compound, space group, experimental value, theory, remark, result
MgNiO2, I41/amd, -, r2SCAN+U, -, largest atomic moment 1.66 μB; magnetisation 0.00 T; lead of parallel spins over the best other order -86 meV per magnetic atom
MnCo2Ge, Cmcm, "MnCo2Ge (Fm-3m): saturation magnetisation 1.307 T (bulk); MnCo2Ge (Fm-3m): ordered moment 3.25 μB (for Mn, XMCD)", DFT (r2SCAN), -, largest atomic moment 3.23 μB; magnetisation 1.27 T; size of the spin polarisation at Fermi level 59 %; lead of parallel spins over the best other order 91 meV per magnetic atom
Zr4GaCa23O32, Cm, -, r2SCAN0, the magnetic order is undecided, largest atomic moment 0.16 μB; magnetisation 0.01 T
Ta2MnTe6, C2/m, -, r2SCAN+rVV10, the magnetic order is undecided, largest atomic moment 3.54 μB; magnetisation 0.15 T; size of the spin polarisation at Fermi level 1 %; lead of parallel spins over the best other order -2 meV per magnetic atom
LiNbO3-type TiNiO3, -, "TiNiO3 (R-3): ordered moment 2.3 μB (for Ni, neutron diffraction); TiNiO3 (R-3): saturation moment per atom 0.446 μB (in a saturating field, 1.5 K, pulsed-field magnetisation)", r2SCAN+U, -, largest atomic moment 1.67 μB; magnetisation 0.00 T; lead of parallel spins over the best other order -7 meV per magnetic atom
Ga6Fe6Li, Immm, -, DFT (r2SCAN), -, largest atomic moment 2.41 μB; magnetisation 0.00 T; size of the spin polarisation at Fermi level 0.00 %; lead of parallel spins over the best other order -29 meV per magnetic atom
FeLaGeH, P4/nmm, -, DFT (r2SCAN), -, largest atomic moment 2.81 μB; magnetisation 0.00 T; size of the spin polarisation at Fermi level 0.00 %; lead of parallel spins over the best other order -101 meV per magnetic atom
V5CuO12, C2, -, r2SCAN+U, -, largest atomic moment 1.43 μB; magnetisation 0.10 T; lead of parallel spins over the best other order 2 meV per magnetic atom
NbBe8Cd31Te40, P1, -, r2SCAN+rVV10, the magnetic order is undecided, largest atomic moment 1.83 μB; magnetisation 0.01 T; lead of parallel spins over the best other order 0.0 meV per magnetic atom
CuGdSb2, P4/nmm, -, DFT (r2SCAN), -, largest atomic moment 7.08 μB; magnetisation 0.00 T; size of the spin polarisation at Fermi level 0.00 %; lead of parallel spins over the best other order -4 meV per magnetic atom
Cu2VO7P, P-1, -, r2SCAN+U+rVV10, -, largest atomic moment 0.74 μB; magnetisation 0.00 T; lead of parallel spins over the best other order -7 meV per magnetic atom
UPr2N3, C2/m, -, r2SCAN+rVV10, 4f moments left out, largest atomic moment 0.91 μB; magnetisation 0.00 T; size of the spin polarisation at Fermi level 0.00 %; lead of parallel spins over the best other order -25 meV per magnetic atom